VSn$_{2}$S$_{4}$Se$_{2}$ in P$\bar{3}$m1 was studied in HSE06+D3(BJ) (remark: doubtful), where its calculated electronic band gap equals 0.4 eV.
Within WC, CsCl-type RhHf is found to have a calculated electronic band gap of 0.0 eV. Measurements on RhHf (phase not stated) find a band gap of 0 eV (a metal, no gap).
C8H20Cu2I2N4S4 in P-1 (at 2 GPa) was studied in HSE06+D3(BJ), where its calculated electronic band gap equals 3.1 eV.
Within HSE06, Zr$_{3}$PdNiCuAl$_{3}$ in P$\bar{6}$ is found to have a calculated electronic band gap of 0.0 eV.
Pt$_{10}$CdIn in Cmmm (+1.6% biaxial strain parallel to (001)) was studied in vdW-DF-C09, where its calculated electronic band gap equals 0.0 eV.
Within HSE06, Lu$_{3}$O$_{4}$I in P4/mmm is found to have a calculated electronic band gap of 2.6 eV.
Within MS1, AlNb$_{3}$ in Immm (fixed AlW$_{3}$ cell) is found to have a calculated electronic band gap of 0.0 eV. Measurements on unstrained AlNb3 (Pm-3n) find a band gap of 0 eV (a metal, no gap).
ilmenite-type nickel titanium trioxide was studied in LDA+U (remark: not the ground state), where its calculated electronic band gap equals 2.5 eV.
Within AM05, Ca6Zn2N in Fm-3m (on the lattice of Ca6Mg2N) is found to have a calculated electronic band gap of 0.0 eV.
Within HSE06, BaLu$_{2}$O$_{4}$ in Fd$\bar{3}$m is found to have a calculated electronic band gap of 4.4 eV.
Within LDA, Ag$_{4}$Cu$_{5}$ in I4/mmm is found to have a calculated electronic band gap of 0.0 eV.
Within HSE06, β-silver bismuth diselenide (P = 6 GPa) is found to have a calculated electronic band gap of 0.7 eV. In the lab, AgBiSe2 (P-3m1) at ambient pressure shows a band gap of 0.6 eV (at an unstated temperature).